DFT results

compound, space group, case, method, remark, result, experiment
SrPtGa, P213, -, r²SCAN, -, net moment 0.00 μB/atom, -
YbAgS₂, I4₁/amd, -, r²SCAN+rVV10, the magnetic order is undecided, net moment 0.00 μB/atom, -
O3-NaCoO2, R-3m, (10-14) surface, r²SCAN+rVV10, -, semilocal electron affinity 2.21 eV; semilocal ionisation energy 3.99 eV, -
Y2SiP, Cmcm, -, r²SCAN, -, bulk modulus 88 GPa, -
MgCd₂S₃, Cmc2₁, -, HSE06, -, calculated least direct gap 2.94 eV; calculated band gap with spin-orbit coupling 2.92 eV, -
ScGaO₃, Pm-3m, -, HSE06, -, calculated band gap 2.70 eV, -
BaRh₂Si₂, P2₁/c, -, r²SCAN, -, density 6.48 g/cm³; energy above competing phases -108 meV/atom; cohesive energy 5.40 eV/atom; states at Fermi level 0.32 per eV per atom, -
Hf₂CN, R-3m, (10-14)-oriented surface, r²SCAN, "on (10−14), O next to Hf, H to C and Hf", barrier to splitting adsorbed H2O in r2SCAN 0.24 eV; transition-state energy for splitting H2O in r2SCAN -0.533 eV, -
La₃ZrIn₁₂, P4/mmm, (114)-oriented surface, RPBE, -, adsorption energy of whole N2 in RPBE -0.46 eV, -
SrAl₂Te₄, P4/nbm, -, "the study of doping limits (r²SCAN+rVV10, against HSE06's band edges)", -, n-type doping limit below the conduction-band bottom 0.02 eV; p-type doping limit above the valence-band top 0.19 eV; lower doping limit 0.02 eV, -
Cd2TeSe, P-4m2, Cu on Cd's site, "r²SCAN+rVV10, against HSE06's band edges", -, "defect's acceptor level, above the valence-band top 0.74 eV; defect's deepest level, from the nearer band edge 0.62 eV; peak of the defect's emission 0.47 eV; defect's classical barrier to capture 0.38 eV", -
KGa₃, I-4m2, -, r²SCAN+rVV10, -, bulk modulus 42 GPa, -
Na₂ReO₃, C2/m, -, r²SCAN, -, net moment 0.00 μB/atom, -
Ba₂Y₂O₅, C2/m, C at an interstitial site, r²SCAN, -, change of the cell's net moment with one C atom added 2 μB, -
KMg₂Au₃, Cmcm, (201)-oriented surface, r²SCAN, -, surface energy 0.65 J/m2, -
Zr₅GaSn₃, P6₃/mcm, -, r²SCAN, -, elongation of the equilibrium shape 1.08; flatness of the equilibrium shape 1; share of the equilibrium shape on its main form of face 50 %; mean surface energy of the equilibrium shape 1.54 J/m²; formation energy of a 5 nm particle -0.461 eV per atom; sphericity of the equilibrium shape 0.94, -
α-FeB₂O₄, -, (100)-oriented surface, r²SCAN, -, ionization energy 4.15 eV, -
Rb₂Zr₃Te₆, C2/m, -, r²SCAN, -, net moment 0.00 μB/atom, -
CsHgBr₂Cl, P4/mmm, -, r²SCAN+rVV10, -, bulk modulus 33 GPa, -
Gd₃TlO, Pm-3m, -, r²SCAN, -, elongation of the equilibrium shape 1; flatness of the equilibrium shape 1; share of the equilibrium shape on its main form of face 41 %; mean surface energy of the equilibrium shape 1.039 J/m²; formation energy of a 5 nm particle -1.277 eV per atom; sphericity of the equilibrium shape 0.95, -
Tl3BSe3, P21/m, -, r²SCAN, -, energy of formation -0.40 eV/atom, -
Sb₂OSe₂, P4/nmm, -, HSE06, without spin-orbit coupling, calculated band gap 0.15 eV, -
α-MgSO₄, -, -, NEVPT2, -, energy of Ni²⁺'s ³T2 band 0.824 eV; energy of Ni²⁺'s ³T1(F) band 1.45 eV; energy of Ni²⁺'s ³T1(P) band 3.13 eV, -
rock-salt NiO, -, neutral Ni vacancy, r²SCAN+U, -, change of the net moment by a vacancy 0.00 μB, -
BaHf₄N₆, Cmcm, -, r²SCAN, -, bulk modulus 193 GPa, -
rock-salt ZnO, -, -, r²SCAN, -, bulk modulus 193 GPa, "bulk modulus 202.5 GPa (powder, 300 K, high-pressure X-ray diffraction)"
VOBr, Pmmn, (001)-oriented surface, r²SCAN+rVV10, -, surface energy 0.13 J/m2, -
InSbSe₃, Pnma, substitutional Cl on the Se site, the study of a defect in HSE06 (with r²SCAN's lattice and size correction), -, "defect's donor level by HSE06, below the conduction-band bottom 0.25 eV; defect's acceptor level by HSE06, above the valence-band top 1.47 eV; defect's deepest level by HSE06, from the nearer band edge 0.25 eV", -
Mg₁₃Pt₂, P-1, compare: mixture, RPBE, -, volume in RPBE 22.28 Å³ per atom; formation energy in RPBE -0.273 eV per atom, -
Ag16Hg8Ge7ReO32, P1, -, r²SCAN, -, density 7.68 g/cm³; energy above competing phases 81 meV/atom; cohesive energy 3.54 eV/atom; states at Fermi level 0.11 per eV per atom, -
TiV₂O₄, Fd-3m, (110)-oriented surface, r²SCAN+rVV10, may be polar, surface energy 2.06 J/m2, -
Mg₂Rh₃P₃, Immm, (116)-oriented surface, r²SCAN, -, work function 4.58 eV, -